formula  space group  case  functional  remark  result  expt.
NaCuO2  C2/m  -  r2SCAN+U  -  formation energy -1.14 eV per atom  -
Tm6AgTe2  P-62m  -  r2SCAN meta-GGA  -  volume 26.1 A^3/atom  -
Si32C31  P-42m, no. 111  -  HSE06 hybrid DFT  -  volume 10.4 A^3/atom  -
cobalt(II) aluminate spinel  -  -  r2SCANh  -  calculated energy gap 4.07 eV  CoAl2O4 (Fd-3m): band gap 3.9 eV (powder, nanostructure, diffuse reflectance)
Nb4N5  I4/m  (100) surface  r2SCAN meta-GGA  -  vacuum work function 3.74 eV  -
CsNO3 (caesium nitrate)  R-3c, no. 167  (01-18) facet  r2SCAN+rVV10  perhaps lowered by a distortion  surface formation energy 0.11 J/m^2  -
AlCa  Pnma, no. 62  -  r2SCAN meta-GGA  -  formation energy -0.25 eV per atom  -
ordered AgAlTe1.5S0.5  C2, no. 5  -  r2SCAN+rVV10  -  D_calc 5.14 g/cm^3; energy relative to competing phases 37 meV/atom; E_coh 3.55 eV per atom  -